| Crystal | Symmetry | Case | Theory | Remark | Result | measured |
|---|---|---|---|---|---|---|
| Hg2Zn3S2Te3 | R3m | - | hybrid DFT (HSE06) | - | calculated band gap 0.23 eV | - |
| Sc₂SiGeO₇ | #8 | - | AK13 | - | mean electronic relative permittivity 3.365; long-wavelength refractive index (mean over directions) 1.834 | - |
| MoVW₂ | #216 | - | hybrid DFT (HSE06) | - | energy of formation -0.11 eV per atom | - |
| Pb₄GeSn₃ | #35 | +3.6% uniaxial strain along [001], other dimensions held | DFT (PBEsol) | - | calculated band gap 0.00 eV | - |
| PbSnSSe | #12 | - | SevenNet-0 (machine-learned potential) | without LO-TO splitting | top optical phonon 191 cm⁻¹ | - |
| thenardite-type cadmium orthosilicate | - | - | hybrid DFT (HSE06) | - | calculated band gap 3.21 eV | - |
| Bi₂Te₃ (bismuth(III) telluride) | #11 | - | hybrid DFT (HSE06) | - | volume 37.7 Å³ per atom | Bi2Te3 (R-3m): volume = 33.95 Å³/atom (diffraction) |
| Ba₂PbSnO₆ | #12 | - | DFT (PBEsol) | doubtful | static permittivity 24.0 | - |
| LaIrAl₆ | #123 | - | DFT (PBEsol) | - | energy of formation -0.52 eV per atom | - |
| Ag2PbO2 | C2/c | - | OFR2 | - | volume 17.2 Å³ per atom | volume = 17.34 Å³/atom (diffraction) |
| Zr4Ta4SiGe3 | Amm2 | - | DFT (r2SCAN) | - | mean distance from Si to its 9 nearest neighbours 2.781 Å | - |
| MnPtAg | I4mm | - | DFT (PBEsol) | - | volume 15.2 Å³ per atom | - |